Computed values

Calculations on ordered Hf₀.₅Ti₀.₅O₂ (#119) (biaxially strained by +1.2% in the (001) plane) with DFT-PBEsol yield a theoretical bandgap of 2.15 eV. When Hf0.5Ti0.5O2 (orthorhombic, Pbcn) is measured, the optical gap is 3.42 eV (film, as deposited, indirect allowed transition, XPS Hf:Ti 0.48:0.52, optical absorption).

With DFT-PBE, we obtain for Pt₂ZnCoO₄ (#10) (biaxially strained by -3% in the (100) plane) a theoretical bandgap of 0.00 eV.

Calculations on ordered W₀.₅Mo₀.₅Se₂ (#51) with GW (G0W0 from PBE) yield a theoretical bandgap of 1.23 eV. When W0.5Mo0.5Se2 (monolayer, P63/mmc) is measured, the optical gap is 1.65 eV (monolayer, 12 K, photoluminescence).

Calculations on cubic lanthanum aluminium oxide (#221) (biaxially strained by +1% in the (001) plane) with GW (G0W0 from PBE) yield a theoretical bandgap of 4.52 eV. As measured, unstrained LaAlO3 (perovskite) has a band gap of 5.6 eV (d-state bandgap).

With HSE06@PBE, we obtain for PbGe₃Te₄ (#6) a theoretical bandgap of 0.39 eV.

Calculations on GeSi2O6 (C222) with HSE06@PBE yield a theoretical bandgap of 6.55 eV.

Calculations on B1 yttrium(III) nitride with GW (G0W0 from PBE) yield a theoretical bandgap of 0.63 eV. When it is measured, the band gap is 1.5 eV.

With PW91, we obtain for LuTlSSe (#160) a theoretical bandgap of 1.06 eV.

Calculations on CaCuOTe (#63) with DFT-PBE yield a theoretical bandgap of 0.00 eV.

Calculations on ordered In₀.₂₅Al₀.₇₅As (#10) (under 7.5 GPa pressure) with rev-vdW-DF2 yield a theoretical bandgap of 0.00 eV.

With WC, we obtain for TiSi₂O₆ (#5) a theoretical bandgap of 4.16 eV.

Calculations on SnLa₂TiO₆ (#148) with r2SCAN+rVV10 yield a theoretical bandgap of 1.53 eV.

Calculations on AlB₃N₄ (#12) with rev-vdW-DF2 yield a theoretical bandgap of 1.74 eV.

Calculations on InAlPSb (#25) (+2% (001) biaxial strain, out-of-plane dimension fixed) with DFT-HSE06 yield a theoretical bandgap of 0.62 eV.

With HSEsol, we obtain for YGaN₂ (#123) a theoretical bandgap of 0.00 eV.

Calculations on SrZrO3 (Imma) with rev-vdW-DF2 yield a theoretical bandgap of 3.57 eV.